{"compound": "AuAgCuIn", "space_group": "P3m1", "method": "SevenNet-0 (machine-learned potential)", "volume [Å³ per atom]": 17.9}
{"compound": "monoclinic AuCu2Pd2", "space_group": "C2/m", "method": "EAM (force field)", "volume [Å³ per atom]": 14.2}
{"compound": "Co4PdNi", "space_group": "P-6m2", "method": "PBEsol", "volume [Å³ per atom]": 11.3}
{"compound": "triclinic HfO12Sn3Zn4", "space_group": "P-1", "method": "MACE-MPA-0 (machine-learned potential)", "volume [Å³ per atom]": 11.5}
{"compound": "monoclinic AgCd2GaTe4", "space_group": "Pm", "method": "PET-MAD-S 1.6 (machine-learned potential)", "volume [Å³ per atom]": 33.3}
{"compound": "Ca2MgTe3", "space_group": "Immm", "method": "HSE06", "volume [Å³ per atom]": 30.4}
{"compound": "monoclinic AsSSbSe2", "space_group": "Cm", "method": "rev-vdW-DF2", "volume [Å³ per atom]": 24.4}
{"compound": "rhombohedral Ag2I6Rh", "space_group": "R-3", "method": "rVV10", "volume [Å³ per atom]": 32.3}
{"compound": "trigonal MgSe", "space_group": "P3121", "method": "r2SCAN", "volume [Å³ per atom]": 20.4}
{"compound": "triclinic AgAlTe3Zn", "space_group": "P1", "method": "HSE06", "volume [Å³ per atom]": 30.3}
{"compound": "Zn4O3S", "space_group": "I-42m", "method": "PET-OMat-S (machine-learned potential)", "volume [Å³ per atom]": 14.0}
{"compound": "rhombohedral CoIr2Zn", "space_group": "R3m", "method": "MACE-MPA-0 (machine-learned potential)", "volume [Å³ per atom]": 13.7}
{"compound": "hexagonal Ta5Ti", "space_group": "P-6m2", "method": "PET-OMat-S (machine-learned potential)", "volume [Å³ per atom]": 18.4}
{"compound": "tetragonal AsCaFRu", "space_group": "P4/nmm", "method": "PET-MAD-S 1.6 (machine-learned potential)", "volume [Å³ per atom]": 16.7}
{"compound": "hexagonal AgAlO2", "space_group": "P63/mmc", "method": "r2SCAN", "volume [Å³ per atom]": 11.0, "observed": "volume 11.09 Å³/atom (diffraction)"}
{"compound": "orthorhombic Cu5GePt2", "space_group": "Pbam", "method": "PET-OMat-S (machine-learned potential)", "volume [Å³ per atom]": 13.3}